First-principles data

1. Ga2InN3 (P3m1, #156): HSE06 calculated E_gap 1.42 eV
2. HInO2 (Pmn2_1, #31): SevenNet-l3i5 (machine-learned potential) formation enthalpy -1.39 eV/atom
3. AlAsBSb (R3m, #160): PBE softest optical mode frequency at q = 0 (negative if unstable) 79.82 cm-1
4. potassium fluoride (KF) (Fm-3m, #225): PBEsol (remark: without LO-TO splitting) highest-frequency Γ mode without LO–TO splitting 183 cm-1; vs observed: highest zone-centre phonon 185.8 cm⁻¹
5. Ga5In3N8 (P3m1): PET-OMat-S (machine-learned potential) softest optical mode frequency at q = 0 (negative if unstable) 45.50 cm-1
6. Ba2RuTaO6 (P4/mmm), +2.4% biaxial strain in the (001) plane: LDA calculated E_gap 0.00 eV
7. HgCdSTe (P-4m2): PBE polycrystalline shear modulus in the Voigt-Reuss-Hill approximation 13.31 GPa, Hill-averaged Young's modulus 36.08 GPa, c11 66.40 GPa, c12 23.34 GPa, c13 35.68 GPa, c33 52.05 GPa
8. AlAu (Pnma, #62): PBEsol formation enthalpy -0.43 eV/atom; vs observed: AlAu (phase not stated): formation enthalpy -77.4 kJ/mol (assumed ordered)
9. CsCl-type AuLu: PET-OMat-S (machine-learned potential) volume per atom 21.9 A^3/atom; vs observed: volume 21.35 Å³/atom (diffraction)
10. WMoC (R3m): PET-MAD-S 1.6 (machine-learned potential) polycrystalline shear modulus in the Voigt-Reuss-Hill approximation 106.2 GPa, Hill-averaged Young's modulus 284.8 GPa, c11 456.1 GPa, c12 198.8 GPa, c13 232.1 GPa, c33 448.4 GPa
11. AlCoMnSi (F-43m, #216), +0.75% uniaxial strain along [111]: optB88-vdW volume per atom 11.2 A^3/atom
12. MoS2Se2W (P3m1, #156): LDA harmonic average of the effective mass of holes over crystal directions 0.759 m_0